According to DFT-PBEsol, LiAgCrO₄ (I4̄, No. 82) (constrained to the LiAgMoO₄ lattice) has an elastic constant C33 of 54.17 GPa, an elastic constant C44 of 18.35 GPa, a ν (Hill average) of 0.300, a vL (polycrystal) of 3.680 km s⁻¹, a polycrystalline shear wave velocity of 1.966 km s⁻¹ and a Debye temperature from elastic wave velocities of 262.9 K.

At the DFT-r2SCAN level, CaCu2Al (R-3m) shows an electronic density of states near the Fermi level (within about 0.2 eV) of 0.403 states/eV per atom, an average electron speed at the Fermi level of 7.845 10⁵ m/s, a Hill-averaged shear modulus GH of 34.58 GPa, a Hill-averaged Young's modulus of 87.46 GPa, an elastic constant C11 of 165.8 GPa and an elastic constant C12 of 51.00 GPa.

According to DFT-PBEsol, TaMo₃Ni₂Co₂ (Fmm2, No. 42) has a volume of 12.9 A^3/atom.

According to DFT-HSE06, TiRh4Zn2Ge (P4/mmm) (-2% biaxial strain in the (001) plane) (remark: doubtful) has a strain energy per atom of 9.695 meV atom⁻¹.

According to DFT-PBEsol, Ta₂TiSi₂C₅ (P3m1, No. 156) (P3m1 configuration, 10% heteroatomic pairs) has an electronic density of states near the Fermi level (within about 0.4 eV) of 0.270 states/eV per atom and an E − E(P3m1 order, 20% unlike pairs) of -0.027 meV atom⁻¹.

At the DFT (LDA) level, CaGeSe₂ (Fd3̄m, No. 227) shows a volume of 23.0 A^3/atom.

At the r²SCAN+D3(BJ) level, RhTeCl (C2/m, No. 12) (+1.2% [001]/[010] shear strain) shows a theoretical minimum direct energy gap of 0.971 eV. In experiments on unstrained RhTeCl (C2/m), the band gap is 0.7 eV (295 K, transmission EELS excitation onset).

According to DFT-PBEsol, double perovskite Cs₂AgAuCl₆ (I4/mmm, No. 139) (+2.4% uniaxial deformation along [001], cell otherwise fixed) has a nearest-neighbor distance averaged over all atoms of 2.600 Å, a distance from chlorine to the closest atom in its first coordination shell of 2.328 Å and a longest center-to-vertex distance in the Cl coordination polyhedron of 2.371 Å.

At the vdW-DF-cx level, MgMnSTe (P4/mmm, No. 123) (remark: not the ground state) shows a magnetization M of 1.14 μB per atom.

According to DFT-HSE06, Y₂Zn₂In (P4/mbm, No. 127) (constrained to the Y₂Au₂In lattice) has an electronic density of states near the Fermi level (within about 0.2 eV) of 0.460 states/eV per atom.

According to PBEsol+DMFT, MnTeS₂ (R3̄m, No. 166) (biaxial ε∥ = -2%, (0001) plane) has a largest persistent d-electron local moment in the paramagnet of 2.120 Bohr magnetons and a maximum instantaneous local moment of a d shell of 2.601 Bohr magnetons.

According to DFT-HSE06, Zr₂Ti₂Mo₃N₇ (R3m, No. 160) has an electronic density of states near the Fermi level (within about 0.4 eV) of 0.400 states/eV per atom.